First-principles data

C5GeSi4 [R3m] | PET-MAD-S 1.6 (machine-learned potential) | bulk modulus K 202 GPa
As2Ba2O5 [P21/c] | SevenNet-l3i5 (machine-learned potential) | bulk modulus K 37 GPa
FeNiP [Pm] | PET-OMat-S (machine-learned potential) | bulk modulus K 200 GPa
In2AuSb3 [P-3m1] | r2SCAN+SOC | bulk modulus K 53 GPa
BiGa [F-43m], at the lattice parameters of GaSb | PBE+D3 | bulk modulus K 63 GPa
Cs2F6Ti [P-3m1], at the lattice parameters of Tl2TiF6 | PBE | bulk modulus K 39 GPa
CuO3Sn [C2/m] | SevenNet-l3i5 (machine-learned potential) | bulk modulus K 67 GPa
TaW2Mo [C2/c] | EAM (force field) | bulk modulus K 266 GPa
gamma-GaSe | LDA | bulk modulus K 31 GPa [lab value: GaSe (P-6m2): bulk modulus = 28.6 GPa (the Reuss average, which is a lower bound, from measured elastic constants)]
ZrSn3S8 [P-3m1] | rVV10 | bulk modulus K 37 GPa
CaCdO2 [P-4m2] | PBEsol | bulk modulus K 77 GPa
cristobalite-type AsBO4 | PBEsol | bulk modulus K 52 GPa [lab value: bulk modulus = 49 GPa (powder, high-pressure X-ray diffraction)]
TaNbCN [Pmm2] | PBEsol | bulk modulus K 320 GPa
Mo3ReSe8 [Pmm2] | GFN1-xTB (tight binding) (remark: doubtful: it relaxed to a cell whose proportions differ from the given one's by over 8%) | bulk modulus K 42 GPa
Be2MgP2 [P-3m1] | rSCAN | bulk modulus K 95 GPa
CdHg4S5 [Imm2] | SevenNet-l3i5 (machine-learned potential) | bulk modulus K 50 GPa
Cu [Fm-3m] | PET-MAD-S 1.6 (machine-learned potential) | bulk modulus K 132 GPa [lab value: bulk modulus = 137.8 GPa]
As2Ga4InSb3 [I-4m2] | PBEsol | bulk modulus K 55 GPa
CoRh4Al5 [P4/m] | PET-OMat-S (machine-learned potential) | bulk modulus K 186 GPa
rock-salt CrN | MACE-MPA-0 (machine-learned potential) (remark: not the ground state) | bulk modulus K 145 GPa [lab value: bulk modulus = 257 GPa (powder, 300 K, synchrotron X-ray diffraction in a large-volume press)]
Hg3S2Se [P3m1] | PET-MAD-S 1.6+D3(BJ) (machine-learned potential) | bulk modulus K 53 GPa
Ni7Pd [Fm-3m] | MACE-MPA-0 (machine-learned potential) | bulk modulus K 207 GPa
Ca3SSi [Pm-3m] | PET-OMAD-S (machine-learned potential) | bulk modulus K 45 GPa
A-type O3Y2 | PBE | bulk modulus K 139 GPa [lab value: O3Y2 (C-type cubic bixbyite, Ia-3): bulk modulus = 147 GPa (powder, high-pressure XRD)]